Simulation summary

Crystal	Symmetry	Theory	Remark	Volume [Å³/atom]	observed
hcp Fe	P63/mmc	GGA-PBE	doubtful	10.2	Fe (Im-3m): volume = 11.73 Å³/atom (diffraction)
low cristobalite (SiO$_2$)	-	RPBE	-	14.2	volume = 14.27 Å³/atom (296 K, diffraction)
Cs$_2$PbSnI$_6$	P4/mmm	revPBE+D3(BJ)	-	47.9	-
Sn$_2$SSe	Pmc2$_1$	LDA	-	24.4	-
GaNbO$_4$	Cmmm	MACE-MPA-0 (machine-learned potential)	-	11.4	GaNbO4 (C2): volume = 12.59 Å³/atom (diffraction)
GeBi$_2$Te$_4$	R$\bar{3}$m	LDA	-	30.7	volume = 29.61 Å³/atom (diffraction)
Nb$_2$CN	Amm2	r²SCAN	-	11.2	-
Cs$_2$ClI	P4/mmm	GGA-PBEsol	-	49.5	-
BaEu$_3$O$_4$	Pm$\bar{3}$m	GGA-PBE	-	17.7	-
Ni$_6$GaSi	P4/mmm	PET-OMat-S (machine-learned potential)	-	11.1	-
LiHg$_3$	P6$_3$/mmc	MACE-MPA-0 (machine-learned potential)	-	22.5	-
CsHgBr$_3$	P6$_3$/mmc	GGA-PBEsol	-	34.6	CsHgBr3 (P32): volume = 37.04 Å³/atom (296 K, diffraction)
Bi$_3$SbS$_2$Te$_2$Se$_2$	Cm	rev-vdW-DF2	-	29.6	-
alpha-GeSe	-	rev-vdW-DF2	-	23.4	volume = 22.57 Å³/atom (diffraction)
MgZn$_3$O$_4$	Pm	MACE-MPA-0 (machine-learned potential)	-	12.3	-
YB$_{12}$	Fm$\bar{3}$m	GGA-PBEsol	-	8.0	volume = 8.11 Å³/atom (diffraction)
Hg3Zn2SeTe4	Cm	PET-OMat-S+D3(BJ) (machine-learned potential)	-	31.0	-
SnSiO4	I41md	GGA-PBE	-	10.4	-
CoNi2Si6	Immm	r2SCAN+rVV10	-	12.6	-
ordered PbTe0.125S0.125Se0.75	P2/m	GGA-PBE	-	30.9	-
BaHfN$_2$	R3m	GGA-PBEsol	-	19.4	-
InGa$_2$Bi$_3$	I$\bar{4}$m2	GGA-PBE	-	35.6	-
WMoSO$_3$	Amm2	GGA-PBEsol	-	12.5	-
Ga2AlInSb4	Pm	SevenNet-l3i5 (machine-learned potential)	-	31.6	-
Cs$_2$CdHgCl$_6$	Fm$\bar{3}$m	RPBE	-	31.7	-
PtSnSe	P2$_1$3	PET-OMat-S (machine-learned potential)	-	21.5	-
ZnCdAl4O8	F-43m	LDA	-	9.7	-
rock-salt LuS	Fm-3m	PBE+D3(BJ)	-	18.6	volume = 19.21 Å³/atom (diffraction)
Te	Pm-3m	LDA	-	30.4	Te (P3221): volume = 33.77 Å³/atom (diffraction)
OsCrSb$_3$As	Pm	PET-OMat-S (machine-learned potential)	-	21.2	-
GeSiO$_4$	P2$_1$	PET-OMAD-S+D3(BJ) (machine-learned potential)	-	14.9	-
Sn5Si3	P-43m	GGA-PBEsol	-	29.2	-